ZrTa (Cmmm) / PET-OMat-S (machine-learned potential) / elastic Debye temperature θD 140.3 K
Ba₄BiSb (I4mm), biaxial ε∥ = -1.6%, (001) plane / LDA / electronic density of states near the Fermi level (within about 0.2 eV) 0.615 states/eV per atom / strain energy 3.343 meV per atom / mean in-plane stress (negative in compression) -0.909 GPa
In₃GaP₄ (P-43m) / HSE06@PBE / calculated Eg^dir 1.335 eV; vs experimental value: In0.75Ga0.25P (P63mc): band gap = 1.6 eV (nanostructure, 10 K, photoluminescence assigned to band-to-band emission)
ZrC (P6₃/mmc), at 10 GPa / PET-OMat-S (machine-learned potential) / cell volume per atom 13 Å^3/atom; vs experimental value: ZrC (Fm-3m) at ambient pressure: volume = 12.98 Å³/atom (298 K, diffraction)
rhombohedral Ni₃S₂, biaxial ε∥ = +1.2%, (11-20) plane / PET-MAD-S 1.6 (machine-learned potential) / strain energy 2.493 meV per atom / mean in-plane stress (negative in compression) 2.427 GPa
CaGeH4 (P-6m2) / PET-MAD-S 1.6 (machine-learned potential) (remark: doubtful: it relaxed to a cell whose proportions differ from the given one's by over 8%) / frequency of the lowest Γ-point optical mode (negative values denote imaginary frequencies) -661.7 cm⁻¹
HfZrSn2Se8, sheet, -1.2% uniaxial strain along a shortest lattice vector / PBEsol / vacuum work function 5.7 eV
Hf2NiCu (Amm2), +1.6% biaxial strain in the (010) plane / WC (remark: doubtful: the average over energy may be far from the value at the Fermi level itself, and can even change the other way) / electronic density of states near the Fermi level (within about 0.2 eV) 0.973 states/eV per atom
Li₂GeMoO₆ (R-3), applied [11-20]–[1-100] shear of +4.5% / PBEsol (remark: without LO-TO splitting) / highest-frequency Γ mode without LO–TO splitting 860 cm⁻¹
LaZn2GaAs (P4/nmm) / PBE / electronic density of states near the Fermi level (within about 0.2 eV) 0.300 states/eV per atom
HfTiO₄ (P-4m2) / PBEsol (remark: doubtful) / average electron effective mass 1.03 m0
TiPtTe₄ (P2/m) / SevenNet-0 (machine-learned potential) (remark: doubtful: it includes the strain energy of another functional's geometry) / ΔHf -0.6 eV per atom
K2CuCl4 (P4/mmm) / PBEsol (remark: not the ground state) / cell volume per atom 29 Å^3/atom
zinc-blende CdTe (F-43m) / r2SCAN / polycrystalline shear modulus in the Voigt-Reuss-Hill approximation 14.07 GPa / Young's modulus (Voigt–Reuss–Hill average) 37.81 GPa / second-order elastic constant C11 51.53 GPa / second-order elastic constant C12 34.70 GPa / second-order elastic constant C44 19.85 GPa; vs experimental value: shear modulus = 14.2 GPa, Young's modulus = 37 GPa (zincblende), C11 = 53.3 GPa (cubic, single crystal, 300 K, ultrasonic or resonance frequency), C12 = 37.4 GPa (single crystal, 300 K), C44 = 20.44 GPa (zincblende, 300 K)
KMgSb (P4/nmm) / AM05 / calculated Eg^dir 1.375 eV
BaSrRu₂O₆ (Imm2), biaxial ε∥ = -1%, (001) plane / LDA / spin polarisation near the Fermi level 3.96 % / largest local spin magnetic moment μ_spin 0.453 μB / strain energy 2.357 meV per atom / mean in-plane stress (negative in compression) -3.084 GPa